{"formula": "layered perovskite Sr2Nb2O7", "sg": "No. 36", "case": "under biaxial strain of -4.5% in the (001) plane", "xc": "PBEsol", "volume per atom [Å³ per atom]": 13.2, "experiment": "unstrained Sr2Nb2O7 (Cmc21): volume = 13.58 Å³/atom (diffraction)"}
{"formula": "La2Cu2O5", "sg": "No. 55", "case": "under biaxial strain of +0.8% in the (100) plane", "xc": "HSE06", "volume per atom [Å³ per atom]": 12.5, "experiment": "unstrained La2Cu2O5 (Pbam): volume = 12.53 Å³/atom (diffraction)"}
{"formula": "Ca3Ag2Sn2P4", "sg": "No. 164", "xc": "r2SCAN+rVV10", "volume per atom [Å³ per atom]": 23.5}
{"formula": "Al8C2S7O", "sg": "No. 8", "case": "under biaxial strain of -1.5% in the (010) plane", "xc": "PBEsol", "volume per atom [Å³ per atom]": 17.9}
{"formula": "SrCa2Te3", "sg": "C2/m", "case": "C2/m order", "xc": "MACE-MPA-0 (machine-learned potential)", "volume per atom [Å³ per atom]": 34.5}
{"formula": "NbRuFeIn", "sg": "No. 216", "xc": "r²SCAN", "volume per atom [Å³ per atom]": 15.1}
{"formula": "MoMn2Al5", "sg": "No. 139", "case": "-3% uniaxial strain parallel to [100]", "xc": "r²SCAN", "volume per atom [Å³ per atom]": 14.0}
{"formula": "Hg2Mg2SSe3", "sg": "No. 156", "xc": "HSE06", "volume per atom [Å³ per atom]": 27.0}
{"formula": "Ni3AuIn2", "sg": "P6/mmm", "case": "-1.6% biaxial strain in the (0001) plane", "xc": "TPSS", "volume per atom [Å³ per atom]": 16.3}
{"formula": "TiPt2S6", "sg": "No. 162", "xc": "rev-vdW-DF2", "volume per atom [Å³ per atom]": 19.3}
{"formula": "Ti3NiS6", "sg": "No. 148", "case": "+3% uniaxial strain parallel to [1-100]", "xc": "r²SCAN", "volume per atom [Å³ per atom]": 17.2, "experiment": "unstrained Ti3NiS6 (R-3): volume = 16.95 Å³/atom (diffraction)"}
{"formula": "Ti2Sn3S2Se8", "sg": "No. 156", "xc": "SevenNet-l3i5+D3(BJ) (machine-learned potential)", "volume per atom [Å³ per atom]": 23.3}
{"formula": "Cr3W2", "sg": "No. 12", "xc": "r²SCAN", "volume per atom [Å³ per atom]": 13.3}
{"formula": "Heusler ScCo2Sn", "xc": "PBEsol", "volume per atom [Å³ per atom]": 14.3, "experiment": "volume = 14.81 Å³/atom (diffraction)"}
{"formula": "Ti2C", "sg": "No. 164", "xc": "PBEsol", "volume per atom [Å³ per atom]": 12.9}
{"formula": "La2ScSn2", "sg": "No. 71", "xc": "r²SCAN", "volume per atom [Å³ per atom]": 30.8}